formula	symmetry	system	experiment	functional	remark	calculated bandgap energy [eV]
rhombohedral H₃SBr	#160	-3% strain applied along the [11̄00] axis	-	BEEF-vdW	doubtful: it relaxed to a cell whose proportions differ from the given one's by over 8%	4.4
rutile SnO₂	-	-1.2% strain applied along the [100] axis	unstrained SnO2 (tetragonal, P42/mnm): band gap = 3.6 eV	optB88-vdW	-	0.4
Cs3AuBr2	I4/mmm	-	-	DSH	-	4.5
triclinic Cu₄Zn₂SiGeSe₅S₃	#1	-	-	DFT-HSE06	-	1.6
chalcopyrite MgSnP₂	-	+1.2% strain applied along the [110] axis	-	DD-RSH-CAM	-	2.1
LuNiF6	R-3	-	-	DFT-r2SCAN	doubtful: the cell isn't fully relaxed	0.7
tetragonal Mg₂SnGeN₄	#82	-	-	B3LYP	-	3.3
rhombohedral Lu₂Al₂GaN₅	#166	-	-	DFT (LDA)	-	0.9
AlBN2	Pm	+3.6% biaxial strain in the (100) plane, other dimensions held	-	DD-PBE0	-	3.2
orthorhombic Nb₃Ru	#71	-	-	DFT-HSE06	-	0.0
monoclinic In₆S₂Se₂Te₅	#12	-	-	vdW-DF-cx	-	0.0
Ir4Sb3AsSe4	R3	-	-	DD-RSH-CAM	-	1.5
KLaS2	R-3m	-	KLaS2 (R-3m): band gap = 3.82 eV (doped, band edge in photoluminescence excitation)	PBEsol+U+SOC	-	2.5
CdZnSSe	Pmm2	+2.4% biaxial strain in the (001) plane, other dimensions held	Cd0.5Zn0.5S0.5Se0.5 (wurtzite, P63mc): band gap = 2.43 eV (film, 300 K, optical transmission)	PBE0	-	2.5
monoclinic ScBiO₄	#15	-	-	GW (G0W0@PBEsol)	-	2.2
monoclinic HfVS₂Se₂	#10	-	-	optB86b-vdW	-	0.0